Calculated properties

With PBEsol, we obtain for Pb2CSn [Ama2] an atomic volume of 25 Å³/atom.

Calculations on lanthanum scandate [Imma] with r2SCAN yield an atomic volume of 13 Å³/atom. Measurements on LaScO3 (Pnma) find a volume of 13.31 Å³/atom (diffraction).

Calculations on Cs2AuBi [Cmcm] (+3% biaxial strain in the (100) plane) with MACE-MPA-0 (machine-learned potential) yield an atomic volume of 48 Å³/atom.

Calculations on YTiTa2O8 [I-4] with HSE06 yield an atomic volume of 11 Å³/atom.

Calculations on LuIn2 [P6/mmm] with r2SCAN yield an atomic volume of 24 Å³/atom.

Calculations on RuAgCu2 [P2/m] (+2.4% biaxial strain in the (001) plane) with PBEsol yield an atomic volume of 14 Å³/atom.

Calculations on CoNi3Cu4 [Cmm2] with HSE06 (remark: doubtful: the cell isn't fully relaxed) yield an atomic volume of 12 Å³/atom.

Calculations on lithium tetraselenophosphate [Pmn21] (-1.6% (010) biaxial strain) with HSE06 yield an atomic volume of 23 Å³/atom.

Calculations on Sn3Ge3STe5 [Cm] with r2SCAN yield an atomic volume of 30 Å³/atom.

With r²SCAN+SOC, we obtain for Ti6MoCu [Cmmm] an atomic volume of 16 Å³/atom.

With PBEsol, we obtain for Al4N2AsSb [P3m1] an atomic volume of 16 Å³/atom.

Calculations on SnInO4 [I-4m2] (-2.4% (110) biaxial strain) with r2SCAN yield an atomic volume of 14 Å³/atom.

Calculations on ordered Hg0.5Cd0.5Se [P3m1] with r2SCAN yield an atomic volume of 29 Å³/atom.

Calculations on Ti8Si2C3N [Cm] with HSEsol yield an atomic volume of 12 Å³/atom.

Calculations on SrMg2PbGe [I4mm] with PBEsol yield an atomic volume of 26 Å³/atom.

Calculations on MnFe3Ni12 [P4/mmm] (uniaxial [110] strain of +1%) with CHGNet 0.3.0 (machine-learned potential) yield an atomic volume of 11 Å³/atom.

Calculations on Au6InGe [Pmmm] with MACE-MPA-0 (machine-learned potential) yield an atomic volume of 19 Å³/atom.

Calculations on SnSc2Se2Te2 [C2] (C2-type ordering) with PBEsol yield an atomic volume of 27 Å³/atom.

With r²SCAN+rVV10, we obtain for AuSnBi [I4mm] an atomic volume of 25 Å³/atom.

With HSE06, we obtain for ordered AgCdIn0.5Ga0.5 [Pm] (+3.6% (001) biaxial strain) (remark: doubtful: it relaxed to a cell whose proportions differ from the given one's by over 8%) an atomic volume of 21 Å³/atom.

With PBEsol, we obtain for Mg2CuGaSe4 [Fmm2] an atomic volume of 24 Å³/atom.

With MACE-MPA-0+D3(BJ) (machine-learned potential), we obtain for C16H10ZnN4O2 [P-1] (remark: doubtful: it relaxed to a cell whose proportions differ from the given one's by over 8%) an atomic volume of 10 Å³/atom.

Calculations on CoPtPdNi [P2/m] with PBEsol yield an atomic volume of 13 Å³/atom.

Calculations on Li2ReO3 [R-3c] with N12 (remark: not the ground state) yield an atomic volume of 9 Å³/atom. In the lab, Li2ReO3 (R3c) shows a volume of 8.79 Å³/atom (diffraction).

Calculations on Co9ZnGa2 [P4/mmm] (under 4 GPa) with PBEsol yield an atomic volume of 11 Å³/atom.

Calculations on ordered Al2CS0.5Se0.5 [I-4] with optB88-vdW yield an atomic volume of 16 Å³/atom.

With PBEsol, we obtain for herzenbergite (tin monosulfide) (-1.6% (001) biaxial strain) (remark: doubtful: it relaxed to a cell whose proportions differ from the given one's by over 8%) an atomic volume of 23 Å³/atom. In experiments on unstrained SnS (Pnma), the volume is 24.19 Å³/atom (diffraction).

Calculations on lanthanum cobaltite [Imma] (under 6 GPa) with SOGGA yield an atomic volume of 10 Å³/atom. When LaCoO3 (Pm-3m) at ambient pressure is measured, the volume is 11.15 Å³/atom (diffraction).

Calculations on potassium hexafluorogallate [I4/m] with r2SCAN yield an atomic volume of 16 Å³/atom. In the lab, K3GaF6 (Fm-3m) shows a volume of 16.26 Å³/atom (diffraction).

With LAK, we obtain for Na2CdSiSe4 [I-42m] an atomic volume of 28 Å³/atom.

With MACE-MPA-0 (machine-learned potential), we obtain for Ga2TaSbO8 [Cmmm] (at 9 GPa) an atomic volume of 11 Å³/atom.

With SG4, we obtain for Ti2Ni3 [Cmcm] an atomic volume of 12 Å³/atom.